First-principles data

compound, space group, method, formation energy [eV/atom], experimental value
Cu2GeSe3, P1, PBEsol, -0.16, "Cu2GeSe3 (Cc): formation enthalpy = -170 kJ/mol, or -0.3 eV per atom (at 298 K, by electromotive force measurements)"
Fe2TiSi2, #57, r2SCAN, -0.51, -
CrFeTlF6, #74, r2SCAN+U, -2.66, -
HfO2, #194, r2SCAN, -3.15, "HfO2 (monoclinic, P21/c): formation enthalpy = -1144.7 kJ/mol (298 K)"